Computed values

crystal; symmetry; system; experimental value; theory; remark; semi-local DFT electron affinity (EA) [eV]; ionization potential (semilocal DFT) [eV]
Li2CdGeS4; Pmn21; (010) surface; -; r2SCAN+rVV10; -; 3.31; 6.26
(110)-oriented aluminium antimonide surface; -; -; electron affinity 3.6 eV ((110) face, photoelectric threshold minus the band gap), ionisation energy 5.22 eV (single crystal, (110) face, 2e+17 carriers per cm³, 300 K, p-type, photoemission threshold); r2SCAN+rVV10; -; 3.62; 5.06
(010)-oriented huebnerite manganese tungsten oxide surface; -; -; -; r2SCAN+rVV10; -; 3.56; 5.37
holmium manganese oxide HoMnO4; I41/amd; (100)-oriented surface; -; r2SCAN+rVV10; 4f levels left out; 5.16; 6.59
(010)-oriented SrSbO2Cl surface; Cmcm; -; -; r2SCAN+rVV10; about 0.6 eV less on a face of like energy; 2.41; 6.02
(001)-oriented β-tellurium(IV) oxide surface; Pbca; -; -; r2SCAN+rVV10; -; 3.33; 5.93
bismuth magnesium telluride Bi2MgTe4; R-3m; (0001)-oriented surface; -; r2SCAN+rVV10; -; 4.09; 4.95
(11-20)-oriented rhombohedral bismuth iron oxide surface; R3c; -; -; r2SCAN+rVV10; a learned potential puts a cut that couldn't be used 0.31 J/m² lower; 4.56; 6.45